Simulation summary

GGA-PBEsol predicts that cubic ZrRu3C (Pm-3m) has a lowest optical phonon at the zone centre (negative if imaginary) of 164.3 cm⁻¹. GGA-PBE gives rhombohedral K3Au3Sb2 (R-3m) (+0.75% uniaxial strain along [0001]) a mean transverse strain of -0.259 %. Measurements on unstrained WSe2 (P63/mmc) find a highest zone-centre phonon of 310 cm⁻¹ (resonant Raman scattering). PBE+D3(BJ) predicts that 2H-tungsten diselenide (P63/mmc) (-1% biaxial strain in the (0001) plane) (remark: without LO-TO splitting) has a top optical phonon of 310 cm-1. PBE0 gives cubic ordered Hf0.75Ti0.25O2 (P-43m) a calculated band gap of 5.97 eV. SCAN predicts that orthorhombic TaMoN2 (Imm2) has a density of states within about 0.2 eV of the Fermi level of 0.334 states/eV per atom and a mean Fermi velocity of 5.128 10⁵ m/s. GGA-PBEsol gives CuAu-I ordered InGaAs2 (P-4m2) (-0.8% biaxial strain in the (001) plane) an energy relative to the unstrained cell of 0.953 meV/atom and a mean in-plane stress, positive in tension of -0.731 GPa. GFN1-xTB (tight binding) gives In4AlGa3N7P (Pm) (+1.5% biaxial strain in the (001) plane) a volume of 16.1 Å³/atom. PBE+D3(BJ) predicts that monoclinic ordered W0.5Mo0.5S0.25Se1.75 (Pm) has a calculated smallest direct gap of 1.081 eV. GGA-PBEsol predicts that trigonal ordered In0.5Ga0.5P0.5As0.5 (P3m1) (-2% uniaxial strain along [0001]) has an energy relative to the unstrained cell of 4.052 meV/atom and a uniaxial stress, positive in tension of -2.653 GPa. PET-OMat-S (machine-learned potential) predicts that tetragonal CuIn4 (I4/mmm) (remark: doubtful: it relaxed to a cell whose proportions differ from the given one's by over 8%) has a volume of 23.5 Å³/atom. GGA-PBEsol predicts that a sheet of ZrTe2 has a density of states within about 0.2 eV of the Fermi level of 0.328 states/eV per atom and a mean in-plane Young's modulus of the sheet of 40.16 N/m. Measurements on unstrained BaFBr (P4/nmm) find a refractive index of 1.738 (powder, at 589 nm, in the basal plane, grain immersion in white light). GGA-PBEsol gives matlockite-type BaFBr (P4/nmm) (+2.4% uniaxial strain along [110], other dimensions held) a lowest optical phonon at the zone centre (negative if imaginary) of 71.28 cm⁻¹, a mean electronic relative permittivity of 3.334 and a long-wavelength refractive index (mean over directions) of 1.826.